Calculated properties

[PBE+U] Eu₃Pd₂₀Si₆ [No. 225]: atomic volume = 17 Å³/atom
[PBE] Sc₂InGaO₆ [No. 164], +1.5% uniaxial deformation along [0001]: atomic volume = 13 Å³/atom
[PET-MAD-S 1.6 (machine-learned potential)] SnBi2S2Te2 [I-4m2]: atomic volume = 30 Å³/atom
[PBEsol] Hf₂Au₃Ga₃ [No. 38]: atomic volume = 17 Å³/atom
[SevenNet-0 (machine-learned potential)] rutile hafnium dioxide: atomic volume = 13 Å³/atom; vs experiment: HfO2 (P21/c): volume = 11.53 Å³/atom (diffraction)
[PBEsol] FeMnSSe [No. 160], (10-10) in-plane biaxial strain of -2.4%: atomic volume = 14 Å³/atom
[SevenNet-l3i5 (machine-learned potential)] Cr₄ZnSiC₂ [No. 187]: atomic volume = 11 Å³/atom
[PET-OMAD-S (machine-learned potential)] Y2Al2GeSi [C2/m]: atomic volume = 19 Å³/atom
[PBEsol] Li₃Ag₂F₅ [No. 71], (001) in-plane biaxial strain of +0.8%: atomic volume = 11 Å³/atom
[vdW-DF] γ-aluminium hydride, -1% uniaxial deformation along [100]: atomic volume = 10 Å³/atom; vs experiment: unstrained AlH3 (Pnnm): volume = 9.52 Å³/atom (293 K, diffraction)
[PBE] B2 TiPt: atomic volume = 16 Å³/atom; vs experiment: volume = 16.26 Å³/atom (diffraction)
[MACE-MPA-0 (machine-learned potential)] tetragonal BaNi₂As₂, at 1.5 GPa: atomic volume = 20 Å³/atom
[PBEsol] TaNbV₂O₁₀ [No. 75], +0.8% uniaxial deformation along [001]: atomic volume = 13 Å³/atom
[PBEsol] CuPt-ordered In₀.₅Ga₀.₅Sb, (0001) in-plane biaxial strain of -1.5%: atomic volume = 31 Å³/atom
[PET-MAD-S 1.6 (machine-learned potential)] Ti₃NbSi₄ [No. 47]: atomic volume = 15 Å³/atom
[PBEsol] AuNaTe₄ [No. 13]: atomic volume = 31 Å³/atom